{"compound": "AuLaSb2", "space_group": "P4/nmm", "system": "constrained to the LaCoSb2 lattice", "method": "r2SCAN", "theoretical band-gap energy [eV]": 0.0, "lab value": "unstrained AuLaSb2 (P4/nmm): band gap 0 eV (a metal, no gap)"}
{"compound": "PbLi2GeS4", "space_group": "I-42m", "method": "HSE06", "theoretical band-gap energy [eV]": 3.0, "lab value": "band gap 2.41 eV"}
{"compound": "Au2NaKTe2", "space_group": "P-3m1", "system": "constrained to the KNaAg2Te2 lattice", "method": "r2SCAN+rVV10", "theoretical band-gap energy [eV]": 0.0}
{"compound": "LaNiAl", "space_group": "P4/nmm", "method": "LDA", "theoretical band-gap energy [eV]": 0.0, "lab value": "LaNiAl (phase not stated): band gap 0 eV (a metal, no gap)"}
{"compound": "wurtzite magnesium telluride", "system": "biaxially strained by -1.5% in the (0001) plane", "method": "HSE06", "theoretical band-gap energy [eV]": 3.3, "lab value": "unstrained MgTe (β, wurtzite, P63mc): band gap 3.49 eV (direct)"}
{"compound": "YTeF", "space_group": "R-3m", "method": "HSE06", "theoretical band-gap energy [eV]": 1.1}
{"compound": "TiAgZnGa", "space_group": "Pmmm", "method": "r2SCAN", "theoretical band-gap energy [eV]": 0.0}
{"compound": "sulfur (S)", "space_group": "Cmme", "method": "MN12-SX", "theoretical band-gap energy [eV]": 1.3, "lab value": "S (Fddd): band gap 2.5 eV"}
{"compound": "Sr2HfS4", "space_group": "I4/mmm", "system": "on the lattice of Ba2HfS4", "method": "HSE06", "theoretical band-gap energy [eV]": 1.6}
{"compound": "Ga3AlP2Sb2", "space_group": "P3m1", "system": "on the lattice of Ga3AlAs2Sb2", "method": "HSE06", "theoretical band-gap energy [eV]": 0.0}
{"compound": "AlGaPd2Mg4", "space_group": "P-6m2", "method": "HSE06", "theoretical band-gap energy [eV]": 0.0}
{"compound": "ZrGeS3Se", "space_group": "Cmc21", "method": "HSE06+D3(BJ)", "theoretical band-gap energy [eV]": 1.1}
{"compound": "AlAgZr2", "space_group": "P4/mmm", "system": "uniaxial strain ε = +0.5% along [110]", "method": "r2SCAN", "theoretical band-gap energy [eV]": 0.0}
{"compound": "AuNb2", "space_group": "P-1", "method": "r2SCAN+D3(BJ)-ATM+SOC", "theoretical band-gap energy [eV]": 0.0}
{"compound": "HfS2", "space_group": "R-3m", "method": "rVV10+SOC", "theoretical band-gap energy [eV]": 0.9, "lab value": "HfS2 (P-3m1): band gap 1.96 eV (n-type)"}
{"compound": "W3MoN4", "space_group": "Amm2", "method": "HSE06", "theoretical band-gap energy [eV]": 0.0}
{"compound": "rutile tin dioxide", "system": "biaxially strained by +1% in the (100) plane", "method": "M08-SO", "theoretical band-gap energy [eV]": 6.0, "lab value": "SnO2 (P42/mnm): band gap 3.5 eV (n-type electrode)"}
{"compound": "AuK5O2Te", "space_group": "P4/mmm", "method": "r2SCAN", "theoretical band-gap energy [eV]": 1.6}
{"compound": "SnZn2Cs2Te4", "space_group": "C2/m", "method": "r2SCAN+SOC", "theoretical band-gap energy [eV]": 0.6}
{"compound": "β-Ge3N4", "space_group": "P63/m", "system": "at 5 GPa", "method": "r2SCANh", "theoretical band-gap energy [eV]": 3.9}
{"compound": "CdMgSSe", "space_group": "Pmm2", "system": "biaxially strained by -0.8% in the (010) plane", "method": "DD-RSH-CAM", "theoretical band-gap energy [eV]": 3.1}
{"compound": "GaNaS2", "space_group": "P-3m1", "system": "constrained to the NaInS2 lattice", "method": "HSE12", "theoretical band-gap energy [eV]": 2.7}
{"compound": "In4BP5", "space_group": "I-4m2", "method": "r2SCAN", "theoretical band-gap energy [eV]": 0.5}
{"compound": "FeSb2", "space_group": "I4/mcm", "method": "PBEsol", "theoretical band-gap energy [eV]": 0.0, "lab value": "FeSb2 (Pnnm): band gap 0.05 eV"}
{"compound": "ZnBa2SbO6", "space_group": "Fm-3m", "system": "constrained to the Ba2MgSbO6 lattice", "method": "r2SCAN", "theoretical band-gap energy [eV]": 0.0}
{"compound": "MgHg2ZnSe4", "space_group": "R3m", "system": "+2.4% uniaxial strain along [0001]", "method": "r2SCAN", "theoretical band-gap energy [eV]": 0.4}
{"compound": "SnTiS2Se2", "space_group": "Pm", "system": "pressure: 2 GPa", "method": "r2SCAN+D3(BJ)", "theoretical band-gap energy [eV]": 0.0}
{"compound": "LuAgSSe", "space_group": "R-3m", "system": "+3% biaxial strain in the (11-20) plane", "method": "HISS", "theoretical band-gap energy [eV]": 2.5}
{"compound": "Al3GaN4", "space_group": "R3m", "system": "pressure: 12 GPa", "method": "HSE06", "theoretical band-gap energy [eV]": 4.2, "lab value": "Al3GaN4 (alloy, P63mc): band gap 5.2 eV (film, doped, 295 K, photoluminescence)"}
{"compound": "Li6AsBi", "space_group": "P-6m2", "method": "LDA", "theoretical band-gap energy [eV]": 0.2}
{"compound": "Cu4AuHf", "space_group": "F-43m", "system": "pressure: 8 GPa", "method": "r2SCAN+SOC", "theoretical band-gap energy [eV]": 0.0}
{"compound": "Al6Pt4NbTa", "space_group": "I4/mmm", "method": "HISS", "theoretical band-gap energy [eV]": 0.0}